1. CaZn3Te4 [Pm, #6]: r²SCAN+D3(BJ)-ATM (remark: without LO-TO splitting) highest Γ-point phonon frequency 232 cm^-1
2. Ta2MoSi6 [C222, #21]: PET-OMAD-S (machine-learned potential) (remark: without LO-TO splitting) highest Γ-point phonon frequency 411 cm^-1
3. Mg2C3 [C2/m, #12]: PET-MAD-S 1.6 (machine-learned potential) (remark: without LO-TO splitting) highest Γ-point phonon frequency 1749 cm^-1
4. 27R-SiC [R3m], +1.5% uniaxial strain along [1-100]: r2SCAN (remark: without LO-TO splitting) highest Γ-point phonon frequency 957 cm^-1; vs experiment: unstrained SiC (3-layer polytype, F-43m): highest zone-centre phonon = 795 cm⁻¹ (Raman)
5. Ti2AuNi3Al2 [P-4m2, #115]: MACE-MPA-0 (machine-learned potential) (remark: without LO-TO splitting) highest Γ-point phonon frequency 295 cm^-1
6. GaAl4N5 [R3m, #160]: r2SCAN (remark: without LO-TO splitting) highest Γ-point phonon frequency 865 cm^-1
7. Fe3PdO [Pm-3m, #221]: r2SCAN (remark: without LO-TO splitting) highest Γ-point phonon frequency 578 cm^-1
8. C2BiO3 [C2/m], -0.8% biaxial strain in the (100) plane: rVV10 (remark: without LO-TO splitting) highest Γ-point phonon frequency 1741 cm^-1
9. Sc3Bi2S [Immm, #71]: PET-OMAD-S (machine-learned potential) (remark: without LO-TO splitting) highest Γ-point phonon frequency 292 cm^-1
10. Au2SiTe3 [Cmc2_1, #36]: r²SCAN+D3(BJ) (remark: without LO-TO splitting) highest Γ-point phonon frequency 373 cm^-1
11. Ca2NiPtIn4 [Amm2, #38]: MACE-MPA-0 (machine-learned potential) (remark: without LO-TO splitting) highest Γ-point phonon frequency 169 cm^-1
12. GeSnS2Se2 [Pm, #6]: rVV10 (remark: without LO-TO splitting) highest Γ-point phonon frequency 304 cm^-1
13. PbO2 [Pnnm, #58], external pressure of 4.5 GPa: LDA (remark: without LO-TO splitting) highest Γ-point phonon frequency 662 cm^-1; vs experiment: PbO2 (P42/mnm) at ambient pressure: highest zone-centre phonon = 653 cm⁻¹ (Raman)
14. BaPtInSn2 [Imm2, #44], under biaxial strain of -1.6% in the (001) plane: r2SCAN (remark: without LO-TO splitting) highest Γ-point phonon frequency 175 cm^-1
15. NaFeSe3 [R-3, #148]: PBEsol (remark: without LO-TO splitting) highest Γ-point phonon frequency 251 cm^-1
16. V4GaGe [P4/mmm, #123]: LDA (remark: without LO-TO splitting) highest Γ-point phonon frequency 338 cm^-1
17. H [Pa-3], at 4 GPa: r²SCAN+D3(BJ) (remark: without LO-TO splitting) highest Γ-point phonon frequency 4437 cm^-1; vs experiment: H2 (P63/mmc) at ambient pressure: highest zone-centre phonon = 4150 cm⁻¹ (coherent Raman spectroscopy of the Q1(0) vibron)
18. Nb2AuC [R-3m, #166], under biaxial strain of +1.5% in the (10-10) plane: PBEsol (remark: without LO-TO splitting) highest Γ-point phonon frequency 671 cm^-1
19. W2GaC [P63/mmc]: PBEsol (remark: without LO-TO splitting) highest Γ-point phonon frequency 645 cm^-1
20. AgAlTe2 [I-42d, #122]: r2SCAN (remark: without LO-TO splitting) highest Γ-point phonon frequency 313 cm^-1
21. TiMo2CN2 [P3m1, #156]: PBEsol (remark: without LO-TO splitting) highest Γ-point phonon frequency 733 cm^-1
22. Rb2SnTeO6 [R3, #146], with the lattice vectors of K2SnTeO6: PBEsol (remark: without LO-TO splitting) highest Γ-point phonon frequency 672 cm^-1
23. Fe2As2O7 [C2/m, #12]: PBEsol (remark: without LO-TO splitting) highest Γ-point phonon frequency 849 cm^-1
24. Rb2Ga2SiGe [P-6m2, #187], under biaxial strain of +3% in the (0001) plane: LDA (remark: without LO-TO splitting) highest Γ-point phonon frequency 312 cm^-1
25. WCo2 [Immm, #71]: PBEsol (remark: without LO-TO splitting) highest Γ-point phonon frequency 240 cm^-1
26. Ti4O5 [I4/m, #87]: GFN1-xTB (tight binding) (remark: without LO-TO splitting) highest Γ-point phonon frequency 388 cm^-1
27. ZrHfNiSi3 [Amm2, #38]: PBEsol (remark: without LO-TO splitting) highest Γ-point phonon frequency 377 cm^-1
28. Mo2AlRh [Cmmm, #65]: HSE06 (remark: without LO-TO splitting) highest Γ-point phonon frequency 359 cm^-1
29. CaZn3O4 [Amm2]: SevenNet-0 (machine-learned potential) (remark: without LO-TO splitting) highest Γ-point phonon frequency 556 cm^-1
30. InGa3Al4Sb8 [R3m, #160]: PET-OMat-S (machine-learned potential) (remark: without LO-TO splitting) highest Γ-point phonon frequency 314 cm^-1
31. MgGaAl [I4mm, #107]: HSE06 (remark: without LO-TO splitting) highest Γ-point phonon frequency 254 cm^-1
32. YAl2Ge2 [P-3m1, #164]: HSE06 (remark: without LO-TO splitting) highest Γ-point phonon frequency 305 cm^-1